First-principles data

[GGA-PBE] In2Ga3N5 (R-3m, No. 166): energy of formation = 0.21 eV/atom
[AM05] Ag (Im-3m): mean Fermi velocity = 13.93 10⁵ m/s
[MACE-MPA-0+D3(BJ) (machine-learned potential)] MoW3S8 (Imm2, No. 44), +2% uniaxial deformation along [100], cell otherwise fixed: energy relative to the unstrained cell = 5.839 meV/atom, uniaxial stress, positive in tension = 5.045 GPa
[r2SCAN meta-GGA] MoWO5 (Amm2, No. 38): volume = 13.2 Å³/atom
[PET-OMat-S (machine-learned potential)] NiTi2ZrSi4 (Pm, No. 6): bulk modulus = 140 GPa
[rigid-ion Morse (force field)] Ti3CaBa2O9 (P4/mmm, No. 123), +1.5% (001) biaxial strain: energy relative to the unstrained cell = 4.024 meV/atom, mean in-plane stress, positive in tension = 3.377 GPa
[GGA-PBE] NbBa2ScO6 (P4/mmm, No. 123): theoretical smallest direct gap = 0.782 eV
[GGA-PBE] NbLi2AsO6 (R3, No. 146) (remark: doubtful): hole mass (harmonic mean over directions) = 3.045 m_e
[WC] NaScRu2O6 (I-42m): density of states within about 0.2 eV of the Fermi level = 0.681 states/eV per atom
[GGA-PBEsol] NiLu2SiS6 (P4/mmm, No. 123): density of states within about 0.2 eV of the Fermi level = 0.386 states/eV per atom
[DFT-LDA] MoWS4 (P-6m2, No. 187): theoretical band gap = 0.84 eV; vs measured: MoWS4 (alloy, P63/mmc): band gap 1.4 eV (photoluminescence at ambient conditions)
[GGA-PBEsol] Co6LiB4 (P-6m2, No. 187) (remark: doubtful): volume = 8.4 Å³/atom